DFT results

Task: estimate the mBJ result for Ag2GaAlO4 (C2/m) (at 20 GPa).
Answer: electron effective mass 0.40 m_e

Task: estimate the revPBE result for VNb2N3 (No. 71) (remark: doubtful: it includes the strain energy of another functional's geometry).
Answer: formation energy -1.0 eV/atom

Task: estimate the GLLB-SC result for ordered Si0.5Ge0.5 (No. 12) ((100) plane strained biaxially by +1.5%, remaining dimensions unchanged) (remark: doubtful).
Answer: electron effective mass 0.11 m_e

Task: estimate the r2SCAN+rVV10 result for ilmenite-type MgGeO3 (R-3).
Answer: theoretical band gap 4.9 eV
In experiments on MgGeO3 (Pbca), the optical gap is 5.68 eV (polycrystal, 295 K, diffuse reflectance).

Q: What does PBEsol give for NiPtCo2 (No. 65) (-1.5% uniaxial strain parallel to [001])?
A: The lattice constant a is 5.050 Å, the lattice constant b is 7.281 Å, the lattice constant c is 2.542 Å, the density is 13.21 g/cm³, the mean distance to the nearest neighbour is 2.525 Å and the shortest distance from Ni to its first shell of neighbours is 2.525 Å.

Q: What does PBE give for ordered PbHf0.5Ti0.5O3 (No. 99) (remark: doubtful)?
A: The electron effective mass is 0.51 m_e.

Task: estimate the GW (G0W0 from PBE) result for Al2BiScO6 (No. 146).
Answer: theoretical band gap 4.3 eV

Q: What does r2SCAN+D3(BJ)-ATM give for a nanosheet of ordered Zr0.5Ti0.5Te2 (-1.2% in-plane biaxial strain)?
A: The energy relative to the unstrained cell is 2.658 meV/atom and the mean in-plane stress, positive in tension is -0.841 N/m.

Q: What does PBE give for RbGaCuN2 (P-4m2) (+3% uniaxial strain along [001], other dimensions held)?
A: The theoretical band gap is 0.0 eV.

Task: estimate the LDA result for GaY3N4 (No. 166).
Answer: bulk modulus 188 GPa

Q: What does GFN1-xTB (tight binding) give for 2H-indium arsenide?
A: The lowest optical phonon at the zone centre (negative if imaginary) is 15.10 cm⁻¹.

Q: What does PBEsol give for ordered Cd0.5Mg0.5S0.5Se0.5 (No. 25)?
A: The electron effective mass is 0.16 m_e.

Task: estimate the PBE result for Mg2Zn3Se5 (Cm) (on the lattice of Mg2Zn3S5).
Answer: mean distance to the nearest neighbour 2.385 Å and mean distance from the Se site to its 4 nearest neighbours 2.403 Å

Task: estimate the r2SCAN result for ordered AlP0.75Sb0.25 (No. 8).
Answer: volume 22 Å³/atom

Task: estimate the PBE+D3(BJ) result for zinc-blende gallium arsenide ((001) plane strained biaxially by +3%).
Answer: energy relative to the unstrained cell 13.35 meV/atom and mean in-plane stress, positive in tension 2.924 GPa

Q: What does r2SCAN+D3(BJ) give for potassium tetrafluorochlorate (No. 140)?
A: The theoretical band gap is 4.0 eV.

Q: What does PBE give for RuH3 (No. 167)?
A: The formation energy is 0.4 eV/atom.

Q: What does optB88-vdW give for WMoS2Se2 (P3m1) (-0.5% biaxial strain in the (0001) plane)?
A: The electron effective mass is 0.50 m_e.

Q: What does PBE give for SnGePb4 (P3m1) (remark: without LO-TO splitting)?
A: The highest zone-center phonon is 158 cm-1.

Q: What does rev-vdW-DF2 give for lead metavanadate (No. 12) ((001) plane strained biaxially by +1%)?
A: The theoretical band gap is 2.1 eV.
Experiment gives unstrained PbV2O6 (Pnma) a band gap of 2.6 eV.

Q: What does GW (G0W0 from PBE) give for PtSnS4 (No. 164) ((0001) plane strained biaxially by +0.75%)?
A: The theoretical band gap is 1.1 eV.

Q: What does rev-vdW-DF2 give for Ge4SSe3 (Pm) (-3% biaxial strain in the (001) plane)?
A: The energy relative to the unstrained cell is 14.45 meV/atom and the mean in-plane stress, positive in tension is -3.545 GPa.

Q: What does PBEsol give for MgZn2O3 (Cmc21) (-3% biaxial strain in the (001) plane)?
A: The longest distance from Zn to its first shell of neighbours is 1.964 Å and the strain normal to the (001) plane is 3.014 %.

Q: What does LDA give for Zn2SrP2 (No. 164) (strained +1.5% in shear between [11-20] and [0001]) (remark: doubtful)?
A: The electron effective mass is 0.31 m_e.

Task: estimate the PET-OMAD-S (machine-learned potential) result for ordered Sn0.1Ge0.9 (No. 44) (remark: without LO-TO splitting).
Answer: highest zone-center phonon 276 cm-1

Q: What does r2SCAN give for Co2PBr (No. 187) ((0001) plane strained biaxially by -0.5%)?
A: The mean Fermi velocity is 2.159 10⁵ m/s, the energy relative to the unstrained cell is 0.629 meV/atom and the mean in-plane stress, positive in tension is -1.290 GPa.

Task: estimate the r2SCAN result for Ti7VRb3O17 (No. 8).
Answer: largest spin moment on one atom 1.780 μB

Task: estimate the PBEsol result for ordered Zr0.5Ti0.5S2 (No. 166).
Answer: volume 17 Å³/atom

Task: estimate the vdW-DF-C09 result for SnZrBa2O6 (No. 123) (remark: doubtful).
Answer: hole mass (harmonic mean over directions) 1.361 m_e

Q: What does PW91 give for SnGeBi2Te5 (P1) (P1 order with 56% unlike pairs)?
A: The energy relative to the Cm order is -0.342 meV/atom.

Q: What does vdW-DF-C09 give for ordered Sn0.875Ge0.125O (No. 8) (remark: doubtful: it relaxed to a cell whose proportions differ from the given one's by over 8%)?
A: The hole mass (harmonic mean over directions) is 0.979 m_e.

Q: What does LDA give for SrK4Se2F2 (No. 123) (-1.2% uniaxial strain parallel to [001])?
A: The volume is 32 Å³/atom.